{"compound": "WVC2", "space_group": "Pmm2", "method": "r²SCAN", "density of states within about 0.4 eV of the Fermi level [states/eV per atom]": 0.619}
{"compound": "CdIn2Se2S2", "space_group": "C2", "method": "rSCAN", "remark": "doubtful: it includes the strain energy of another functional's geometry", "formation energy [eV per atom]": -0.74}
{"compound": "In2Ga5As7", "space_group": "P1", "system": "neutral As monovacancy (V_As) (site 2 of 7), 28-atom cell, from the pure elements", "method": "PBEsol+D3(BJ)", "remark": "doubtful: it includes the strain energy of another functional's geometry", "formation energy [eV]": 3.20}
{"compound": "CsCl-type MgY", "system": "substitutional Ag impurity at the Y site (Ag_Y), 1 in 16", "method": "SevenNet-l3i5 (machine-learned potential)", "substitution energy [eV]": 0.21}
{"compound": "fluorite-type cobalt disilicide", "system": "(111) facet, 12.4 Å film", "method": "r²SCAN", "surface energy [J/m²]": 1.69}
{"compound": "vanadium aluminium carbide MAX phase", "measured": "formation enthalpy = -188 kJ/mol, or -0.488 eV per atom (give or take 0.037, at 298 K, from a reaction's equilibrium temperature)", "method": "GGA-PBE", "remark": "doubtful: it includes the strain energy of another functional's geometry", "formation energy [eV per atom]": -0.57}
{"compound": "tetragonal diplatinum silicide", "system": "substitutional Bi impurity at the Si site (Bi_Si), 1 in 8", "method": "GGA-PBEsol", "density of states within about 0.4 eV of the Fermi level [states/eV per atom]": 0.253}
{"compound": "Ti2CN", "space_group": "Amm2", "system": "neutral N monovacancy (V_N) (site 2 of 3), 24-atom cell", "method": "GGA-PBEsol", "density of states within about 0.4 eV of the Fermi level [states/eV per atom]": 0.299}
{"compound": "ordered TiSn0.5Ge0.5O4", "space_group": "P-1", "method": "MACE-MPA-0 (machine-learned potential)", "shear modulus (Hill average) [GPa]": 103.2, "Young's modulus (Hill average) [GPa]": 262.8, "highest zone-centre vibration of the computed cell [cm⁻¹]": 757.8, "Poisson's ratio (Hill average)": 0.273, "longitudinal speed of sound in a polycrystal [km/s]": 7.922, "transverse speed of sound in a polycrystal [km/s]": 4.425}
{"compound": "cubic strontium disilicide", "system": "substitutional Bi impurity at the Si site (Bi_Si), 1 in 16", "method": "PBE+D3(BJ)", "remark": "doubtful: it includes the strain energy of another functional's geometry", "substitution energy [eV]": 0.96}
{"compound": "ordered Ba0.5Sr0.5Zr0.5Ti0.5O3", "space_group": "F-43m", "method": "GGA-PBEsol", "remark": "doubtful: the cell and its end members may not have kept one structure", "energy of mixing from BaSrTi2O6 and BaSrZr2O6 in the Fm-3m structure [meV/atom]": -1.804}
{"compound": "ordered Sc0.5In0.5N", "space_group": "R-3m", "system": "(11-20) facet, 8.1 Å film", "method": "GGA-PBEsol", "remark": "doubtful: the gap is so narrow that the bands may be crossed or inverted", "theoretical smallest direct gap [eV]": 0.055}
{"compound": "Nb2AlC MAX phase", "space_group": "P63/mmc", "system": "neutral Nb interstitial, 32-atom cell", "method": "GGA-PBE", "density of states within about 0.4 eV of the Fermi level [states/eV per atom]": 0.406}
{"compound": "VNbAs2Br2", "space_group": "Cm", "system": "two-dimensional crystal, 1 layer", "method": "PET-OMat-S (machine-learned potential)", "remark": "doubtful: it includes the strain energy of another functional's geometry", "formation energy [eV per atom]": -0.42}
{"compound": "In2AlPAs2", "space_group": "Cm", "system": "(010) surface, 8.4 Å film", "method": "PBE0@PBE", "electron affinity [eV]": 3.40}
{"compound": "SrCdZnAs2", "space_group": "P3m1", "system": "(11-20) surface, 8.6 Å film", "method": "LDA", "remark": "doubtful: it includes the strain energy of another functional's geometry", "surface energy [J/m²]": 0.70}
{"compound": "ordered Sn0.5Ge0.5S0.5Te0.5", "space_group": "Cm", "system": "(010) facet, 6.3 Å film", "method": "GGA-PBEsol", "electron affinity [eV]": 4.21}
{"compound": "W2S3Se", "space_group": "Pm", "method": "PBE+D3(BJ)", "theoretical band gap [eV]": 0.89}
{"compound": "SrPtSi", "space_group": "P213", "system": "(001) facet, 12.9 Å film", "method": "GGA-PBEsol", "mean distance to the nearest neighbour [Å]": 2.579, "distance between the film's outermost nuclei [Å]": 11.59, "shortest distance between two atoms [Å]": 2.283}
{"compound": "KScO2", "space_group": "R-3m", "system": "(11-20) surface, 4.8 Å film", "method": "LDA", "surface energy [J/m²]": 1.49}
{"compound": "NaSbSeTe", "space_group": "R3m", "system": "neutral Se antisite on the Sb site (Se_Sb), 28-atom cell, from the pure elements", "method": "GGA-PBEsol", "formation energy [eV]": 1.70}
{"compound": "RhPb2", "space_group": "I4/mcm", "system": "neutral Rh vacancy, 24-atom cell, Rh-rich", "method": "r²SCAN", "remark": "doubtful: it includes the strain energy of another functional's geometry", "formation energy [eV]": 0.37}
{"compound": "hexagonal trisodium antimonide", "space_group": "P63/mmc", "system": "(0001) facet, 4.8 Å film", "measured": "Na3Sb (hexagonal, P63/mmc): electron affinity = 2.5 eV (n-type)", "method": "SCAN", "electron affinity [eV]": 1.89}
{"compound": "C15 Laves phase BaRh2", "system": "neutral Rh monovacancy (V_Rh), 24-atom cell", "method": "GGA-PBEsol", "remark": "doubtful: the average over energy may be far from the value at the Fermi level itself, and can even change the other way", "density of states within about 0.4 eV of the Fermi level [states/eV per atom]": 1.339}